DFT results

CaPS3 [R-3] was studied in GLLB-SC, where its calculated E_g^dir equals 5.034 eV.

Zr4Ni7Ge6 [Im-3m] was studied in PBEsol, where its formation energy equals -0.69 eV atom⁻¹.

Within PET-OMAD-S (machine-learned potential), ZrSe3 [Cmcm] (remark: doubtful: it includes the strain energy of another functional's geometry) is found to have a formation energy of -1.09 eV atom⁻¹.

WTiMoS6 [P3m1] was studied in r2SCAN+D3(BJ), where its lattice parameter a equals 3.217 Å, its c lattice constant equals 18.25 Å, its theoretical density equals 5.280 g/cm³ and its mean nearest-neighbour (NN) spacing equals 2.408 Å.

When AlAs (F-43m) is measured, the electronic permittivity is 8.5 and the refractive index is 3.18 (at the band-gap energy). WZ AlAs was studied in PBEsol, where its wavenumber of the lowest-lying optical phonon at the Brillouin zone centre (negative if imaginary) equals 67.03 cm-1, its orientationally averaged electronic relative permittivity ε_r,∞ equals 9.530 and its n_avg (long-wavelength limit, mean over directions) equals 3.087.

Within BEEF-vdW, Mn4Ru8SbAs3 [Pm-3m] (-1.5% [001] uniaxial strain) is found to have an electronic DOS in a window of about ±0.4 eV centered on the Fermi energy of 0.608 states/eV per atom, a spin polarization ratio near the Fermi energy of 81.84 %, a largest local spin magnetic moment μ_spin of 3.496 μB, an E_strained − E_unstrained of 2.176 meV/atom and a uniaxial stress (tension positive) of -3.252 GPa.

Hf2PtS2Se4 [Cm] was studied in r2SCAN+D3(BJ) (remark: doubtful), where its hole effective mass m_h* harmonically averaged over directions equals 0.420 m₀.

Measurements on Cu2GeS3 (Cc) find a band gap of 1.65 eV (powder, 295 K, quantum-efficiency edge). monoclinic Cu2GeS3 was studied in PBEsol, where its calculated energy band gap equals 0.17 eV.

UPtP2 [P4/nmm] was studied in PBEsol (remark: without LO-TO splitting), where its highest optical phonon frequency at Γ equals 344 cm-1.

NiTe2O6F2 [P-3] was studied in PBEsol+DMFT, where its largest screened d-shell local moment in the paramagnetic phase equals 1.840 μB and its max. instantaneous d moment equals 1.893 μB.

Hf3TiCr2Si4 [Amm2] was studied in r2SCAN, where its longest Ti–neighbour distance in the first coordination sphere equals 2.666 Å.

B2 CoSi (FM ordering) was studied in PBEsol, where its calculated energy band gap equals 0.00 eV.

SrPbMgH6 [P3m1] (+1.2% shear strain between [0001] and [1-100]) was studied in SCAN0, where its calculated E_g^dir equals 3.917 eV and its median optical transition energy equals 6.224 eV.

NbMoSiC3 [P3m1] (ordered P3m1 structure with 43% unlike-atom pairs) was studied in PBEsol (remark: doubtful: a label or description may not fit the structure that was computed), where its electronic DOS in a window of about ±0.4 eV centered on the Fermi energy equals 0.549 states/eV per atom and its E − E(P3m1 order, 14% unlike pairs) equals 17.43 meV/atom.

Within HSE06, RbAg3I6 [Cmmm] (under 3 GPa) is found to have an electronic DOS in a window of about ±0.2 eV centered on the Fermi energy of 0.246 states/eV per atom.

RuPtRhAl [F-43m] was studied in PBEsol, where its volume per atom equals 14.1 Å^3/atom.